Cs3TiF6 in I4/mmm / SCAN / largest spin moment on one atom: 0.824 μB
monoclinic CuNiO₂ in #12, parallel magnetic moments / HSE06 hybrid DFT / largest spin moment on one atom: 1.635 μB
orthorhombic FePd₄Au in #47, uudd state / mBEEF / largest spin moment on one atom: 3.482 μB / energy relative to the parallel start: 92.08 meV per Fe atom
cubic ErAuZn₄ in #216 / DFT (PBEsol) / largest spin moment on one atom: 2.426 μB
tetragonal Sr₂CuMnO₃Se in #129 / HSE03 / largest spin moment on one atom: 3.709 μB; vs lab value: ordered moment 3.76 μB (for Mn, neutron powder diffraction)
rhombohedral Cd₂CrAl₃O₈ in #166 / HSE06 hybrid DFT / largest spin moment on one atom: 2.910 μB
hexagonal cesium vanadium trichloride (CsVCl₃) in #194, under biaxial strain of +1% in the (0001) plane / DFT (PBEsol) (remark: doubtful: the run may have ended in a false, metastable or unconverged electronic or spin state) / largest spin moment on one atom: 1.867 μB / energy relative to the unstrained cell: 0.072 meV/atom / mean in-plane stress, positive in tension: 0.386 GPa; vs lab value: unstrained CsVCl3 (CsNiCl3 type, P63/mmc): ordered moment 1.9 μB (single crystal, for V, extrapolated to 0 K)
monoclinic Mn₂Cu₃CoO₆ in #12 / PBE+U / largest spin moment on one atom: 3.980 μB
CuF3 in C2/m / r2SCAN+D3(BJ) / largest spin moment on one atom: 1.124 μB / median energy of the optical transitions: 3.580 eV
MnSnCl6 in P312, on the lattice of MgSnCl6 / WC / largest spin moment on one atom: 4.236 μB
cubic barium vanadium sulfide (BaVS₃) in #221 / DFT-LDA (remark: doubtful) / largest spin moment on one atom: 0.305 μB
FeAl5 in P-62m / HSE06 hybrid DFT / largest spin moment on one atom: 2.501 μB
cubic V₂Si₂O₇ in #227 / optB88-vdW / largest spin moment on one atom: 1.896 μB
rhombohedral MnCoF₆ in #148 / r2SCAN meta-GGA / largest spin moment on one atom: 2.768 μB
orthorhombic Cs₂RbMnO₄ in #44, parallel magnetic moments / LDA+U / largest spin moment on one atom: 1.827 μB
rhombohedral CrGaF₆ in #148, lattice fixed to that of CrAlF₆ / LDA+U / largest spin moment on one atom: 2.774 μB
monoclinic TlVS₂O₈ in #12 / r2SCAN meta-GGA / largest spin moment on one atom: 1.860 μB
rhombohedral Ag₂MnSeO₆ in #146, 120° spin spiral / PBEsol+U / largest spin moment on one atom: 2.604 μB / energy relative to the parallel start: 2.026 meV per Mn atom
tetragonal UPt₂Si₂ in #139 / LDA (VWN) / largest spin moment on one atom: 1.896 μB; vs lab value: UPt2Si2 (P4/nmm): ordered moment 1.67 μB (for U)
hexagonal La₃MnAlS₇ in #173, ferromagnetic / TM / largest spin moment on one atom: 4.253 μB
trigonal RbCrS₂O₈ in #147 / HSE06 hybrid DFT / largest spin moment on one atom: 2.848 μB
VInSbF6 in P3, spins parallel / HSE06 hybrid DFT / largest spin moment on one atom: 2.693 μB
NaGdO2 in R-3m / HSE06 hybrid DFT / largest spin moment on one atom: 6.842 μB
perovskite manganese titanate / DFT (PBEsol) (remark: not the ground state) / largest spin moment on one atom: 4.361 μB; vs lab value: MnTiO3 (trigonal, R-3): ordered moment 4.55 μB (for Mn, 4.2 K)